Simulation summary

CsRbK4Te2H2 (I4/mmm), uniaxial strain ε = -4.5% along [110] by r2SCAN+D3(BJ)-ATM => mean electronic relative permittivity 3.681, long-wavelength refractive index (mean over directions) 1.919
Hf3TaCN3 (P3m1) by AM05 => density of states within about 0.2 eV of the Fermi level 0.234 states/eV per atom
BaSrW2O8 (I-4) by DFT-LDA (remark: doubtful: it includes the strain energy of another functional's geometry) => formation energy -2.93 eV per atom
WSnS4 (P-6m2) by rVV10 => volume 20.8 Å³ per atom
Rb2CdO2 (Ibam) by DFT (PBEsol) (remark: doubtful) => hole mass (harmonic mean over directions) 2.440 m_e
In3Ga2AlN6 (P3m1) by GFN1-xTB (tight binding) (remark: without LO-TO splitting) => highest zone-center phonon frequency 524 cm⁻¹
Mg3Cd3Se5Te (P3m1) by PET-OMAD-S (machine-learned potential) => lowest optical phonon at the zone centre (negative if imaginary) 17.51 cm⁻¹
YScAuAg (P4mm) by DFT (PBEsol) => elastic Debye temperature 246.6 K
ZnTe (P6422), (11-20) in-plane biaxial strain of +1.2% by r2SCAN meta-GGA (remark: without LO-TO splitting) => highest zone-center phonon frequency 182 cm⁻¹ [experiment: unstrained ZnTe (zinc blende, F-43m): highest zone-centre phonon 177 cm⁻¹ (single crystal, 300 K, off-resonance Raman)]
SrCaO2 (P4/mmm) by DFT (PBEsol) => volume 15.3 Å³ per atom
LiYAuIn (F-43m), lattice parameters set to LiYAuAl values by DFT-LDA => computed band gap 0.35 eV
K2ScTlI6 (R3) by r2SCAN+D3(BJ)-ATM => hole mass (harmonic mean over directions) 1.251 m_e
CaSn2Se2S (Amm2) by r2SCAN meta-GGA => volume 26.2 Å³ per atom
HfGeO4 (Cmmm), at 20 GPa by HSE06 hybrid DFT => computed smallest direct gap 3.753 eV
Ge5SSe2Te2 (R3m) by HSE06 hybrid DFT => computed smallest direct gap 0.485 eV
BaLaS2F (P4/nmm) by DFT (PBEsol) => volume 25.1 Å³ per atom
CdZn2SeTe2 (I-4m2) by HSE06 hybrid DFT => mean electron effective mass 0.11 electron masses
Sc2ZnIn (P4/mmm), +2.25% shear strain between [100] and [001] by HSE06 hybrid DFT => density of states within about 0.2 eV of the Fermi level 0.499 states/eV per atom, mean Fermi velocity 4.206 10⁵ m/s, energy relative to the unstrained cell 2.576 meV/atom, shear stress 1.784 GPa
SnSi3 (P-3m1), at 3 GPa by r2SCAN meta-GGA (remark: without LO-TO splitting) => highest zone-center phonon frequency 500 cm⁻¹
LiMgTlO3 (Imm2) by DFT (PBEsol) => bulk modulus 104 GPa
CaZrPt2Sn (I-4m2) by r2SCAN meta-GGA => lowest optical phonon at the zone centre (negative if imaginary) 78.76 cm⁻¹
Mo2Ru4IrAl (R-3m) by MACE-MPA-0 (machine-learned potential) => elastic constant C44 90.88 GPa, Poisson's ratio (Hill average) 0.342, longitudinal speed of sound in a polycrystal 6.359 km/s, transverse speed of sound in a polycrystal 3.114 km/s, elastic Debye temperature 425.8 K
Hf2ZrGa3Al6 (Fmmm), (001) in-plane biaxial strain of -0.8% by r2SCAN meta-GGA => longest distance from Al to its first shell of neighbours 2.970 Å, strain normal to the (001) plane 0.168 %
Sc2InGaN4 (P3m1), uniaxial strain ε = +0.8% along [0001] by optB88-vdW => volume 14.2 Å³ per atom
SrCaAuSb (F-43m), uniaxial strain ε = +0.75% along [100] by evGW0@r2SCAN => computed band gap 0.78 eV
LaAgMgIn4 (P4/mmm) by PBEsol+D3(BJ) => formation energy -0.30 eV per atom
Ti3Co2Ir3 (P-62m) by HSE06 hybrid DFT => lowest optical phonon at the zone centre (negative if imaginary) 84.04 cm⁻¹
CuAgB2Se4 (P-1) by r2SCAN meta-GGA => volume 19.9 Å³ per atom
LuCuSn (P63mc) by HSE06 hybrid DFT => volume 20.8 Å³ per atom
CuIn3P2S2 (P-4m2) by TM => volume 23.1 Å³ per atom
BeZn4SeTe4 (Imm2), under biaxial strain of +1.5% in the (100) plane, other dimensions fixed by HSEsol => computed band gap 2.11 eV
Pt (P63/mmc) by optB88-vdW => computed band gap 0.00 eV [experiment: Pt (Fm-3m): band gap 0 eV (a metal, no gap)]